rock salt MgSe (Fm-3m, No. 225) | HSE06 | formation energy -1.4 eV atom⁻¹ [lab value: formation enthalpy = -293 kJ/mol (powder, tabulated experimental enthalpy)]
In3GaP4 (P-43m), Ca on In's site | r²SCAN, against HSE06's band edges | deepest defect energy level (above the VBM or below the CBM, whichever is closer) 0.14 eV | Ca acceptor level above the valence band maximum 0.14 eV